Calculated properties

## SnCs₂H₂Br₄ in C2/m
r2SCAN results
V/N: 34.4 Å3/atom

## CuPSe₃ in P-31m
PBEsol results
V/N: 21.3 Å3/atom

## Pt₂SiP in Pmn2₁
r2SCAN results
V/N: 16.4 Å3/atom

## CaSiBr in P-3m1
r2SCAN+rVV10 results
V/N: 25.9 Å3/atom

## Ga₃MoGe in R-3m
r2SCAN results
V/N: 19.6 Å3/atom

## CoSr₂H₆I in R-3m
r2SCAN+rVV10 results
V/N: 15.1 Å3/atom

## InPt₄NiP in P4/mmm
r2SCAN results
V/N: 15.1 Å3/atom

## NiMg₂Lu in Fm-3m
PBEsol results
V/N: 18.4 Å3/atom

## Nb₃K₂Br₉ in C2/m
r2SCAN+rVV10 results
V/N: 28.9 Å3/atom

## ThAsSe in I4/mmm
r2SCAN+rVV10 results
V/N: 24.1 Å3/atom

## BaPtS2 in Cmcm
r2SCAN+rVV10 results
V/N: 25.4 Å3/atom

## BeCN₂ in Cmc2₁
HSE06 results
V/N: 7.5 Å3/atom

## NaGe₂H₃O in P-3m1
r2SCAN+rVV10 results
V/N: 14.6 Å3/atom

## HeHg2SbF6 in P-1
r2SCAN+rVV10 results
V/N: 16.4 Å3/atom

## SrTeO₃ in P1
r2SCAN results
V/N: 17.4 Å3/atom
experiment: SrTeO3 (C2): volume = 17.89 Å³/atom (295 K, diffraction)

## rock-salt MgS in Fm-3m
r2SCAN results
V/N: 17.6 Å3/atom
experiment: volume = 17.61 Å³/atom (diffraction)